Calculated properties

C6H5I2N (P212121, #19), (010) plane strained biaxially by +2%, remaining dimensions unchanged
functional: HSEsol+SOC
computed minimum vertical band gap: 3.744 eV

KAgC2N2 (R-3m, #166), uniaxially strained by -3% along [1-100]
functional: DD-RSH-CAM
computed minimum vertical band gap: 7.189 eV

C19H15NO6S4 (P-1, #2), external pressure of 0.5 GPa
functional: SCAN+rVV10
computed minimum vertical band gap: 0.874 eV

ordered Cd0.75Hg0.25S0.5Te0.5 (Pm, #6)
functional: LMBJ
computed minimum vertical band gap: 0.953 eV

Pb2MgSSe2 (I4mm, #107), in the Pb2CdSSe2 lattice
functional: hybrid DFT (HSE06)
computed minimum vertical band gap: 1.611 eV

Ti3SnO8 (P2), -0.75% uniaxial strain along [100]
functional: hybrid DFT (HSE06)
computed minimum vertical band gap: 4.115 eV

Cs2UO2Br4 (C2/m)
functional: hybrid DFT (HSE06)
computed minimum vertical band gap: 3.410 eV

TiSn3S7Se (R3m, #160), uniaxially strained by -2% along [0001]
functional: evGW@r2SCAN
computed minimum vertical band gap: 1.582 eV

ordered In0.6Al0.4Sb0.6As0.4 (Cm, #8), +2% biaxial strain parallel to (001)
functional: hybrid DFT (HSE06)
computed minimum vertical band gap: 0.719 eV
elastic strain energy: 7.445 meV/atom
mean in-plane stress σ∥ (positive = tensile): 1.843 GPa

C7H5N (Pc, #7)
functional: DFT-LDA
computed minimum vertical band gap: 3.372 eV

Cd3Zn3S4Se2 (C2/m, #12), in the Cd3Sn3S4Se2 lattice
functional: N12-SX
computed minimum vertical band gap: 1.262 eV

ScCuS2 (R-3m, #166)
functional: mBEEF
computed minimum vertical band gap: 2.272 eV
experiment: ScCuS2 (P3m1): smallest direct gap = 2.3 eV (optical absorption)

CaIn2SiO6 (Cc, #9), external pressure of 8 GPa
functional: HSE12
computed minimum vertical band gap: 4.486 eV

La2ScInO6 (C2/m, #12)
functional: evGW0@r2SCAN
computed minimum vertical band gap: 6.381 eV

C20H28Br2O4 (P21/c, #14), external pressure of 2 GPa
functional: HSEsol
computed minimum vertical band gap: 4.832 eV

C20H8S2 (P21/c, #14), external pressure of 2 GPa
functional: DSH
computed minimum vertical band gap: 3.244 eV

Ge2H4O2SSe (Pc, #7), external pressure of 4 GPa
functional: RS-DDH
computed minimum vertical band gap: 4.387 eV

BeO (P42/mnm)
functional: DFT (PBEsol)
computed minimum vertical band gap: 7.087 eV
experiment: BeO (wurtzite, P63mc): band gap = 10.6 eV

ordered Ga0.2Al0.8P0.4As0.6 (I-4m2, #119)
functional: r2SCAN+D3(BJ)
computed minimum vertical band gap: 1.867 eV

BiNbO4 (Cmc21, #36), uniaxially strained by -2% along [010]
functional: LAK
computed minimum vertical band gap: 3.283 eV
experiment: unstrained BiNbO4 (P-1): band gap = 3.36 eV (powder, diffuse reflectance)

LaTaN2O (Fmmm, #69), uniaxially strained by +1.5% along [100]
functional: DFT (PBEsol)
computed minimum vertical band gap: 0.779 eV
experiment: unstrained LaTaN2O (alloy, Imma): band gap = 2.0 eV (optical measurement)

C9H8BrNS (P-1)
functional: CAM-B3LYP
computed minimum vertical band gap: 5.973 eV

Sn3Pb5O8 (I4mm, #107)
functional: DD-r2SCANH
computed minimum vertical band gap: 1.832 eV
median photon energy of the optical transitions: 5.859 eV

MgP2 (Cmce, #64)
functional: hybrid DFT (HSE06)
computed minimum vertical band gap: 1.366 eV

ordered Ca3Sn0.5Si0.5O (P4/mmm, #123), (110) plane strained biaxially by +2.4%, remaining dimensions unchanged
functional: hybrid DFT (HSE06)
computed minimum vertical band gap: 0.361 eV

cinnabar-type HgSe, sheared by +3.6% between the [11-20] and [1-100] axes
functional: DFT-LDA
computed minimum vertical band gap: 0.770 eV
experiment: unstrained HgSe (F-43m): band gap = 0.0 eV (zero-gap material)

Mg3V2S8 (R-3m, #166)
functional: DFT (PBEsol)
computed minimum vertical band gap: 0.775 eV

GaSnO3 (P-31m, #162)
functional: hybrid DFT (HSE06)
computed minimum vertical band gap: 2.912 eV

SnZn5Se2Te4 (P3m1, #156)
functional: hybrid DFT (HSE06)
computed minimum vertical band gap: 1.184 eV
directional harmonic mean hole mass ⟨1/mh*⟩⁻¹: 0.350 mₑ

Cs2SiF6 (Fm-3m), +1% biaxial strain in the (111) plane
functional: GW (G0W0 from PBEsol)
computed minimum vertical band gap: 10.66 eV

calcite-type InBO3, uniaxially strained by -1% along [1-100]
functional: DFT-LDA
computed minimum vertical band gap: 3.380 eV

C2H4N2NiSe4 (P21/c, #14), in the C2H4N2NiS4 lattice
functional: N12
computed minimum vertical band gap: 1.071 eV